tetragonal SrHN [I4mm, No. 107] | DFT-PBEsol (remark: without LO-TO splitting) | ω_max(Γ) 3244 1/cm
TiWAg3Al3 [Pmmm] | DFT-PBEsol | N(E) within ~0.4 eV of EF 0.686 states/eV per atom
Hf2IrSi2 [Immm] | TM (remark: doubtful: it includes the strain energy of another functional's geometry) | E_form -1.05 eV per atom
tetragonal ordered Mg₀.₇₅Cd₀.₂₅Te [P4̄m2, No. 115], Cl incorporated on the Te sublattice (next to 2 Cd and 2 Mg), on 1 of 16 sublattice sites | DFT (r2SCAN) | calculated widest gap in the density of states around EF 1.868 eV | calculated energy gap between occupied and unoccupied states 0.000 eV [experimental value: Mg0.75Cd0.25Te (alloy, F-43m): band gap 2.8 eV (film)]
orthorhombic TlPS₃ [Immm, No. 71], (1 1 0)-oriented surface, 20.5 Å thick film | DFT (r2SCAN) | surface energy σ 0.08 J/m^2
orthorhombic In₂ScN₃ [Immm, No. 71], (0 1 0)-oriented surface, 4.6 Å thick film | PET-OMat-S (machine-learned potential) | surface energy σ 0.74 J/m^2
monoclinic Co₁₆MoFe [C2/m, No. 12] | PET-OMat-S (machine-learned potential) | volume 11.1 Å³ per atom
monoclinic Al₂In₄P₅As [Cm, No. 8], neutral missing In atom (site 2 of 4), cell size N_atoms = 48 | DFT (r2SCAN) | total spin magnetic moment of the cell 3 μB | maximum local spin moment 0.427 μB
FeN4 [P-1], (110) surface, 3.6 Å film | DFT-PBEsol | work function Φ 5.08 eV
tetragonal rutile vanadium(IV) oxide, (1 1 0)-oriented surface, 9.6 Å thick film | DFT (r2SCAN) | work function Φ 5.73 eV [experimental value: VO2 (P21/c): work function 4.81 eV]
orthorhombic NbBi₃O₇ [C222₁, No. 20], neutral antisite Bi on the Nb sublattice, cell size N_atoms = 44 | vdW-DF2 | calculated widest gap in the density of states around EF 1.184 eV | calculated energy gap between occupied and unoccupied states 1.184 eV
MgCu3Zn9 [P-1], neutral Zn vacancy (12-fold site), 26-atom cell, from the pure elements | MACE-MPA-0 (machine-learned potential) | formation energy E_f 0.72 eV
triclinic Cd₂Al₁₀Ag₃Au₉Sr₆ [P1, No. 1], middle pair | DFT (r2SCAN) | N(E) within ~0.4 eV of EF 0.446 states/eV per atom | defect–defect interaction energy (negative if attractive) 0.106 eV
monoclinic Bi₂Sb₄Se₄Te₅ [Cm, No. 8] | DFT (r2SCAN) | calculated minimum vertical band gap 0.219 eV
T2-phase Ta₅B₂Ge, Al incorporated on the B sublattice, 12.5% Al-doped | DFT (r2SCAN) | N(E) within ~0.4 eV of EF 0.331 states/eV per atom
hcp metallic lithium | hybrid DFT (HSE06) | calculated band-gap energy 0.00 eV [experimental value: Li (phase not stated): band gap 0 eV (a metal, no gap)]